According to DFT (PBE), the yttrium gallium aluminum nitride YGaAlN3 in Cm, No. 8 (-1.5% uniaxial strain parallel to [001]) has a calculated Eg of 2.33 eV.
According to SevenNet-0 (machine-learned potential), AgAl intermetallic in P-6m2, No. 187 (+0.8% uniaxial strain parallel to [0001]) has a volume of 17.0 Å³ per atom. As measured, unstrained AgAl (R-3m) has a volume of 17.18 Å³/atom (diffraction).
According to DFT (PBEsol), the barium hafnium zirconium oxide Ba2HfZrO6 in P4/mmm, No. 123 has an effective mass of electrons of 0.47 m0.
At the DFT (PBEsol) level, HfMoCo4 intermetallic in F-43m, No. 216 shows a ρ_calc of 11.56 g cm⁻³, a mean NN distance of 2.480 Å, a unit cell dimension a of 6.643 Å and a ⟨dNN⟩ (Hf site, 16-fold coordination) of 2.784 Å.
According to PBE+U, the chromium zirconium oxide Cr2ZrO5 in Cmcm, No. 63 has a net magnetic moment μ of 0.75 Bohr magnetons per atom.
At the DFT (PBEsol) level, the strontium hafnium titanium oxide Sr2HfTiO6 in Pmm2, No. 25 ((001) biaxial strain, ε = -3%) shows a volume of 12.6 Å³ per atom.
At the r2SCAN+rVV10 level, the tantalum niobium tungsten carbide Ta4NbW3C4 in Pm, No. 6 shows a calculated Eg of 0.00 eV.
According to GLLB-SC, the cadmium zinc oxide CdZn3O4 in Cm, No. 8 has a calculated Eg of 1.66 eV. Experiment gives CdZn3O4 (alloy, P63mc) a band gap of 2.46 eV (film, near-band-edge luminescence).
According to DFT-LDA, Ag2CoAl intermetallic in Fm-3m, No. 225 (remark: doubtful) has a volume of 13.9 Å³ per atom.
According to WC, Ge1 O8 Si3 in C2/m, No. 12 ((100) biaxial strain, ε = +1%) has an effective mass of electrons of 0.44 m0.
At the PBE+D3(BJ) level, the molybdenum chromium sulfide MoCrS4 in P-6m2, No. 187 ((0001) biaxial strain, ε = +2.4%) (remark: without LO-TO splitting) shows a highest-frequency Γ mode without LO–TO splitting of 484 cm-1.
According to DFT (PBE), Na2S (sodium sulfide) in P6_3/mmc, No. 194 has a unit cell dimension a of 4.683 Å, a ρ_calc of 2.054 g cm⁻³ and a mean NN distance of 2.860 Å. In experiments on Na2S (Fm-3m), the density is 1.856 g/cm³ (293 K).
At the PET-OMat-S+D3(BJ) (machine-learned potential) level, rutile tin dioxide ((001) biaxial strain, ε = +1.2%) shows a strain energy of 3.050 meV per atom and a mean in-plane stress σ∥ (positive = tensile) of 3.214 GPa.
At the DFT (PBEsol) level, the magnesium cadmium sulfide MgCdS2 in P3m1, No. 156 (uniaxial [11-20] strain of -3%, laterally clamped) shows a strain energy of 6.201 meV per atom and a uniaxial stress σ (positive in tension) of -2.635 GPa.
At the DFT (PBE) level, Cl3 Co2 N3 Sc2 in P-6m2, No. 187 (remark: not the ground state) shows a net magnetic moment μ of 0.39 Bohr magnetons per atom.
According to rev-vdW-DF2, Mo4 S1 Se7 in Pm, No. 6 has a volume of 20.2 Å³ per atom.
At the DFT-LDA level, alpha-PbO2 in Pbcn (remark: doubtful: it relaxed to a cell whose proportions differ from the given one's by over 8%; without LO-TO splitting) shows a highest-frequency Γ mode without LO–TO splitting of 590 cm-1. As measured, PbO2 (P42/mnm) has a highest zone-centre phonon of 653 cm⁻¹ (Raman).
According to DFT (PBE), S2 Se2 Ta1 W1 in P3m1, No. 156 ((0001) biaxial strain, ε = +1.5%) has a DOS near EF (about ±0.2 eV) of 0.429 states/eV per atom.
According to CHGNet 0.3.0 (machine-learned potential), 4H diamond (carbon) has a volume of 5.7 Å³ per atom. Measurements on C (Fd-3m) find a volume of 5.67 Å³/atom (313 K, diffraction).
At the HSE06 hybrid DFT level, the calcium tin zinc oxide CaSn2ZnO4 in P4mm, No. 99 (P = 2 GPa) shows a calculated Eg of 1.92 eV.
According to DFT (PBE), Ti3MoCN in Imm2 has a calculated Eg of 0.00 eV.
At the DFT (PBEsol) level, tetragonal barium titanate in P4mm, No. 99 (+1.5% biaxial strain in (001), no Poisson relaxation) shows a strain energy of 7.389 meV per atom and a mean in-plane stress σ∥ (positive = tensile) of 5.899 GPa.
According to r2SCAN+rVV10, 2H-tungsten disulfide ((0001) biaxial strain, ε = +3%) has a lowest ω_opt(Γ) (< 0 if imaginary) of 24.07 cm-1.
At the DFT (PBE) level, AgInSn in Cm shows a DOS near EF (about ±0.2 eV) of 0.433 states/eV per atom.